DFT results

Formula  Space group  System  Functional  Remark  V/N [Å³ per atom]  experimental value
Sc₂Co₃Ir₃B₄  Cmmm  -  HSE  doubtful: it relaxed to a cell whose proportions differ from the given one's by over 8%  11.5  -
L21 YCu₂In  -  -  GGA-PBEsol  -  17.5  volume 17.98 Å³/atom (diffraction)
Sc₂MnRu₂Sn  P-3m1  -  r²SCAN  -  16.7  -
NbTa₃Ru₂  Amm2  -  GGA-PBEsol  -  16.1  -
Mg2BiAsP2  P1  -  PET-OMat-S (machine-learned potential)  -  25.1  -
Ta₅Fe  Cmmm  -  HISS  -  16.7  -
ZnMgPtSb  F-43m  -  DFT-LDA  -  17.4  -
Sn₄GeTe₅  I4  -  HSE  -  31.4  -
Ni2Ga2Al  P-3m1  +0.5% biaxial strain in the (0001) plane  SOGGA  -  13.4  -
Ta₂MnVPt₄  Cmmm  -  GGA-PBEsol  -  14.8  -
Nb₂Se₃Te  P-6m2  -  rVV10  -  24.2  -
Y₃ZnAl₃Si₂  P-62m  -  HSEsol  -  19.1  -